- CuOsSc2 (P4/mmm): HSEsol D(E) averaged from about 0.2 eV below to about 0.2 eV above E_F 0.416 states/eV per atom, average Fermi velocity 6.145 10⁵ m/s, Hill shear modulus 59.16 GPa, isotropic Young's modulus in the Voigt–Reuss–Hill (VRH) scheme 152.3 GPa, stiffness matrix element C11 238.1 GPa, stiffness matrix element C12 78.85 GPa
- RhSi (C2/m): TPSS D(E) averaged from about 0.2 eV below to about 0.2 eV above E_F 0.205 states/eV per atom, average Fermi velocity 4.132 10⁵ m/s
- Sn3TiS8 (R-3m), +2% biaxial strain in the (11-20) plane: PBEsol computed VBM–CBM gap 0.37 eV
- VBAsO (P4/nmm): LDA D(E) averaged from about 0.2 eV below to about 0.2 eV above E_F 0.494 states/eV per atom, spin polarisation near the Fermi level 77.00 %, maximum atom-resolved spin moment 2.181 Bohr magnetons
- NiIr5 (P4/mmm): r2SCAN volume 13.7 Å3/atom
- α-plumbous oxide: HSE06 computed minimum vertical band gap 3.268 eV [observed: smallest direct gap = 2.84 eV (300 K, optical absorption)]
- NiHfSr2O6 (P4/mmm), -2.25% biaxial strain in the (110) plane: r2SCAN magnetic moment 0.00 μB/atom
- C5H5NTe3 (P-1): r2SCAN+D3(BJ) computed VBM–CBM gap 0.49 eV
- Zn5PbSe4Te2 (P3m1): r2SCAN formation energy per atom -0.64 eV/atom
- RePd5 (Cmmm): r2SCAN maximum distance from Pd to its first-shell neighbors 2.885 Å
- V5Se2 (I4/mmm): optB88-vdW computed VBM–CBM gap 0.00 eV
- MgCoHf2 (F-43m): PBEsol D(E) averaged from about 0.2 eV below to about 0.2 eV above E_F 1.063 states/eV per atom, average Fermi velocity 1.757 10⁵ m/s, spin polarisation near the Fermi level 41.72 %, maximum atom-resolved spin moment 0.518 Bohr magnetons
- Cu2Ir2Ru3 (R-3m): PBEsol volume 13.2 Å3/atom
- C18H14O2Se2 (P-1), +1.5% biaxial strain in the (010) plane, other dimensions held: SCAN+rVV10 computed VBM–CBM gap 0.84 eV
- Mn3Y5Sb8 (R-3m): HSE06 maximum atom-resolved spin moment 4.354 Bohr magnetons
- GeBiSbTe4 (Cm): HSE06 computed VBM–CBM gap 0.54 eV [observed: GeBiSbTe4 (trigonal, R-3m): band gap = 0.2 eV]
- Al3Co2Nb3 (P-62m): optB88-vdW formation energy per atom -0.29 eV/atom
- Cr2AuSe4 (Fd-3m): WC magnetic moment 0.76 μB/atom
- In4TlI5 (R-3m): LAK (remark: doubtful: it includes the strain energy of another functional's geometry) formation energy per atom -0.84 eV/atom
- Ir4Co4RhHf3 (P2/m), on the lattice of Ti3RhCo4Ir4: HSE06 (remark: doubtful: the cells may be in different spin or electronic states, so their differences needn't come from the stated change) D(E) averaged from about 0.4 eV below to about 0.4 eV above E_F 0.483 states/eV per atom
- RhYH6 (R-3m): SevenNet-0 (machine-learned potential) Hill shear modulus 18.55 GPa, isotropic Young's modulus in the Voigt–Reuss–Hill (VRH) scheme 51.26 GPa, stiffness matrix element C11 95.46 GPa, stiffness matrix element C12 58.98 GPa, stiffness matrix element C13 52.98 GPa, stiffness matrix element C33 135.9 GPa
- YWF6 (Fm-3m): PBEsol volume 18.4 Å3/atom
- cadmium selenate (Pmn2_1), on the lattice of CdSO4: PBEsol (remark: without LO-TO splitting) highest optical phonon frequency at Γ 880 1/cm
- Au4Ge (I4/m): PBEsol B_0 148 GPa